First-principles data

Al3 As1 Ga1 P3 (Pmm2) by DFT-PBE → lattice constant a 3.934 Å, lattice constant b 3.936 Å, lattice constant c 11.11 Å
Al2CS (R-3m) by DFT-PBE → lattice constant a 3.210 Å, lattice constant c 16.49 Å, density 3.320 g/cm³, mean distance to the nearest neighbour 2.223 Å, shortest distance between two atoms 2.122 Å
Cu1 La1 O1 S1 (P4/nmm) by DFT-PBE → lattice constant a 3.996 Å, lattice constant c 8.554 Å; vs experimental value: a = 3.999, c = 8.522 Å (polycrystal, X-ray diffraction)
Ge1 O8 Si1 Sn1 Zr1 (Pm), N_O (next to 2 Ge and 1 Sn), with 12.5% nitrogen by DFT-r2SCAN → lattice constant a 4.561 Å, lattice constant b 3.038 Å, lattice constant c 9.280 Å, mean distance from the doped site to its 3 nearest neighbours 2.001 Å, change in volume per atom 1.984 %
Pb1 Sn1 Te2 (R3̄m), Bi_Te, site fraction 1/14 by DFT-PBEsol → lattice constant a 4.493 Å, lattice constant c 22.06 Å, mean distance from the doped site to its 6 nearest neighbours 3.148 Å, change in volume per atom -0.370 %
S1 Se1 Si1 (P3m1), Al_Si, site fraction 1/9 by PBE+D3(BJ) → lattice constant a 3.360 Å, lattice constant c 5.950 Å, mean distance from the doped site to its 6 nearest neighbours 2.460 Å, change in volume per atom 0.633 %
S2 Se2 Sn1 Ti1 (P3m1) by PBE+D3(BJ) → lattice constant a 3.586 Å, lattice constant c 11.85 Å
half-Heusler ScNiSb (F-43m), Si substituting for Sb, 1 in 8 by DFT-PBE → lattice constant a 6.081 Å, mean distance from the doped site to its 4 nearest neighbours 2.553 Å, change in volume per atom -1.703 %
ordered Ge₀.₃Si₀.₇ (Cm) by DFT-PBEsol → lattice constant a 6.750 Å, lattice constant b 3.899 Å, lattice constant c 16.04 Å
clinopyroxene MgGeO3 (C2/c), Li substituting for Mg (site 1 of 2), 25% Li by DFT-PBE → lattice constant a 9.627 Å, lattice constant b 9.205 Å, lattice constant c 5.188 Å, mean distance from the doped site to its 6 nearest neighbours 2.142 Å, change in volume per atom -0.050 %
Fe1 S2, (001) slab, film thickness ~8 Å by DFT (LDA) → lattice constant a 5.287 Å, lattice constant b 5.287 Å, mean distance to the nearest neighbour 2.134 Å, height between the outermost atoms 6.467 Å
In2 N8 Sc5 Y1 (R3m) by DFT-r2SCAN → lattice constant a 3.258 Å, lattice constant c 63.12 Å
Ca1 O4 Se1 (I4₁/a) by DFT-r2SCAN → lattice constant a 5.053 Å, lattice constant c 11.63 Å; vs experimental value: a = 5.048, c = 11.664 Å (synchrotron X-ray powder diffraction)
Ga2 Mn1 S4 (I4̄) by DFT-PBE → lattice constant a 5.481 Å, lattice constant c 10.47 Å; vs experimental value: a = 5.46 Å (single crystal, X-ray diffraction)
rutile GeO₂ (P4₂/mnm), Sb_Ge, with 25% antimony by DFT-PBEsol → lattice constant a 4.570 Å, lattice constant c 3.020 Å, mean distance from the doped site to its 6 nearest neighbours 2.047 Å, change in volume per atom 11.53 %
GaAlN2 (R3m), Sn substituting for Ga, 1 in 7 by DFT-PBE → lattice constant a 3.193 Å, lattice constant c 15.70 Å, mean distance from the doped site to its 4 nearest neighbours 2.112 Å, change in volume per atom 3.151 %